Simulation summary

- orthorhombic CdP2: PBEsol mean atomic volume 23 Å³ per atom; vs experiment: volume = 23.07 Å³/atom (diffraction)
- MgGa2Te4 [I-4, no. 82]: WC mean atomic volume 32 Å³ per atom
- ZrGe2O6 [P-31m]: OFR2 mean atomic volume 10 Å³ per atom
- TiAs [P63/mmc, no. 194], pressurized to 2.5 GPa: PBEsol mean atomic volume 16 Å³ per atom
- In4AlSb5 [R3m, no. 160]: r2SCAN mean atomic volume 34 Å³ per atom
- Mg6AgGa [I4/mmm, no. 139]: PBEsol mean atomic volume 20 Å³ per atom
- GdNiAs [P63/mmc, no. 194]: PBEsol mean atomic volume 18 Å³ per atom
- CaTe [Pmmn, no. 59]: PET-OMat-S (machine-learned potential) mean atomic volume 48 Å³ per atom; vs experiment: CaTe (Fm-3m): volume = 31.93 Å³/atom (diffraction)